DFT results

formula; symmetry; system; method; remark; result; lab value
ZnCu₄Hf; F4̄3m; -1.5% [110] uniaxial strain; DFT-LDA; -; density of states within about 0.2 eV of the Fermi level 0.196 states/eV per atom; -
In₂Zn₃Se₆; R3; +2.25% [112̄0] uniaxial strain; HSE06 hybrid DFT; -; mean transverse strain -0.558 %; -
Zn₄In₆Sr; P6̄m2; -; OFR2; -; volume 22.4 Å³ per atom; -
Mg₃Sr₂BaO₆; C2; -; HLE16; -; mean electron mass 0.50 electron masses; -
ZnNi₄U; F4̄3m; -; r2SCAN meta-GGA; -; "lattice constant a 6.791 Å; density 11.41 g/cm³; mean distance to the nearest neighbour 2.522 Å; shortest distance from Ni to its first shell of neighbours 2.375 Å; longest distance from Ni to its first shell of neighbours 2.427 Å"; a = 6.813 Å (powder, X-ray diffraction)
RbKCdTe; F-43m; -; optB88-vdW; -; energy of formation -0.80 eV per atom; -
Bi₄Cu₃La₃; I4̄3d; +1% [110] uniaxial strain; HSE06 hybrid DFT; -; computed band gap 0.52 eV; -
AlGeS₃; P3̄1m; -; r²SCAN+D3(BJ); -; "hole mass (harmonic mean over directions) 1.045 m_e; shear modulus (Hill average) 21.57 GPa; Young's modulus (Hill average) 55.08 GPa; elastic constant C11 166.5 GPa; elastic constant C12 41.36 GPa"; -
Co₇Mn; Fm3̄m; +2% (001) biaxial strain, out-of-plane dimension fixed; LAK; -; computed band gap 0.00 eV; -
wurtzite AlAs; -; +2% [0001] uniaxial strain; rVV10; -; "hole mass (harmonic mean over directions) 0.230 m_e; energy relative to the unstrained cell 3.770 meV/atom; uniaxial stress, positive in tension 2.531 GPa"; -
Sn₃InNi₃; Cm; -; GGA-PBEsol; -; energy of formation -0.25 eV per atom; -
NiAg2In3; P3m1; -; SevenNet-l3i5 (machine-learned potential); -; "elastic constant C11 52.10 GPa; elastic constant C12 47.68 GPa; elastic constant C13 54.08 GPa; elastic constant C33 84.73 GPa; elastic constant C44 -24.97 GPa"; -
Sb₄Te₃; R3̄m; -; PET-MAD-S 1.6 (machine-learned potential); doubtful: it includes the strain energy of another functional's geometry; energy of formation -0.10 eV per atom; -
cubic pyrochlore Sc₂Ge₂O₇; -; -; r2SCAN meta-GGA; -; energy of formation -2.82 eV per atom; -
CaBa₃S₄; P4/mmm; -; GGA-PBEsol; -; energy of formation -2.10 eV per atom; -
monoclinic ZrO2; P21/c; +4.5% shear strain between [010] and [100]; Hartree-Fock; -; computed smallest direct gap 14.08 eV; unstrained ZrO2 (monoclinic, P21/c): smallest direct gap = 5.3 eV (electron energy loss spectroscopy)